{"formula": "Hf2ZrSe6", "sg": "No. 12", "case": "2D slab, 3 layers", "xc": "PBE+D3(BJ)", "ionization potential [eV]": 5.44}
{"formula": "(110) zinc blende ZnS surface", "case": "3.8 Å film", "xc": "WC", "ionization potential [eV]": 6.15, "experimental value": "ionisation energy = 7.5 eV ((110) face, photoemission)"}
{"formula": "(10-10) Sn3SeTe2 surface", "sg": "No. 164", "case": "7.6 Å film", "xc": "LDA", "ionization potential [eV]": 5.03}
{"formula": "SnGe4STe4", "sg": "Cm", "case": "(010) surface, 4.2 Å film", "xc": "LDA", "ionization potential [eV]": 5.01}
{"formula": "In2GaSbAs2", "sg": "P3m1", "case": "(11-20) surface, 6.5 Å film", "xc": "GGA-PBEsol", "ionization potential [eV]": 4.85}
{"formula": "α-Ga2O3", "sg": "R-3c", "case": "(0001) surface, 6.7 Å film", "xc": "HSE06@PBE", "ionization potential [eV]": 8.52}
{"formula": "(100) SnSiO4 surface", "sg": "No. 31", "case": "8.9 Å film", "xc": "HSE06@PBE", "ionization potential [eV]": 7.77}
{"formula": "CdTeMoO6", "sg": "No. 113", "case": "2D slab, 2 layers", "xc": "HSE06@PBE", "ionization potential [eV]": 8.86}
{"formula": "ZrTiO4", "sg": "P2/c", "case": "(001) surface, 12.7 Å film", "xc": "PBE+U", "ionization potential [eV]": 5.88}
{"formula": "CdZnP2S6", "sg": "C2", "case": "sheet, 1 layer", "xc": "PBE+D3(BJ)", "ionization potential [eV]": 6.14}
{"formula": "WMo2S6", "sg": "Cm", "case": "sheet, 2 layers", "xc": "GGA-PBEsol", "remark": "doubtful", "ionization potential [eV]": 5.47}
{"formula": "α-PtO2", "sg": "P-3m1", "case": "sheet, 1 layer", "xc": "HSE06@PBE", "ionization potential [eV]": 8.11}
{"formula": "(010) HfZrO4 surface", "sg": "No. 11", "case": "5.4 Å film", "xc": "GGA-PBEsol", "ionization potential [eV]": 5.83}
{"formula": "(010) Zn4S3Se surface", "sg": "No. 8", "case": "5.9 Å film", "xc": "r2SCAN+rVV10", "ionization potential [eV]": 6.22}
{"formula": "PbAs2Se2Te2", "sg": "No. 166", "case": "2D slab, 2 layers", "xc": "r2SCAN+rVV10", "ionization potential [eV]": 5.12}
{"formula": "Si2GeSn", "sg": "R3m", "case": "(11-20) surface, 6.1 Å film, hydrogen-capped", "xc": "GGA-PBE", "ionization potential [eV]": 4.78}
{"formula": "(11-20) Zn5SSe2Te2 surface", "sg": "No. 160", "case": "6.2 Å film", "xc": "LDA", "ionization potential [eV]": 5.66}
{"formula": "(010) In2GaAsSb2 surface", "sg": "No. 44", "case": "6.6 Å film", "xc": "r²SCAN", "ionization potential [eV]": 4.76}
{"formula": "(11-20) Cd2SeTe surface", "sg": "No. 156", "case": "8.9 Å film", "xc": "GGA-PBEsol", "ionization potential [eV]": 5.59}
{"formula": "CdSe", "case": "(110) slab, about 9 Å thick, with S for the outermost Se", "xc": "PW91", "ionization potential [eV]": 5.82}
{"formula": "SiMoN2H4", "sg": "No. 38", "case": "2D slab, 1 layer", "xc": "rev-vdW-DF2", "ionization potential [eV]": 6.50}
{"formula": "(110) B1 MgS surface", "case": "3.7 Å film", "xc": "GGA-PBEsol", "ionization potential [eV]": 5.44}
{"formula": "InGaSeTe", "sg": "R3m", "case": "sheet, 1 layer", "xc": "revPBE+D3(BJ)", "remark": "doubtful", "ionization potential [eV]": 5.29}
{"formula": "WMoS4", "sg": "No. 6", "case": "2D slab, 2 layers", "xc": "PBE+D3(BJ)", "remark": "doubtful", "ionization potential [eV]": 5.37}